First-principles data

- LuCrAsS (space group P4/nmm): SCAN calculated band gap 0.00 eV
- zirconium palladium sulfide ZrPdS₄ (space group P2/m): WC (remark: doubtful: the gap is so narrow that the bands may be crossed or inverted) calculated band gap 0.05 eV
- wurtzite CdSe: LDA calculated band gap 0.27 eV [lab value: band gap 1.75 eV (298 K)]
- Sn₄SSe₂Te (space group Pmm2), biaxially strained by -1% in the (001) plane: HSEsol calculated band gap 0.00 eV
- In₅PAs₃Sb (space group Cm): PBE+D3(BJ) calculated band gap 0.00 eV
- gallium aluminum nitride GaAlN₂ (space group P3m1), +1.6% equibiaxial strain in (0001), other strain components zero: GLLB-SC calculated band gap 3.99 eV
- α-MoB2 (space group P6/mmm): RPBE calculated band gap 0.00 eV [lab value: band gap 0 eV (hexagonal, metallic, no gap)]
- BP (space group P6₃/mmc): PBE0 calculated band gap 0.97 eV [lab value: BP (zinc blende, F-43m): band gap 2.0 eV]
- lonsdaleite (C) (space group P63/mmc), at 8 GPa: PBEsol+D3 calculated band gap 2.96 eV [lab value: C (diamond, Fd-3m) at ambient pressure: band gap 5.5 eV (298 K)]
- potassium tantalum niobium oxide K₆TaNbO₁₆ (space group C2): HSE06@PBE calculated band gap 5.21 eV
- indium gallium scandium antimonide InGaScSb₃ (space group I4mm): HSE03 calculated band gap 0.00 eV
- indium telluride InTe (space group R3m): PBE+D3(BJ) calculated band gap 0.20 eV [lab value: InTe (I4/mcm): band gap 0.22 eV (polycrystal, optical absorption)]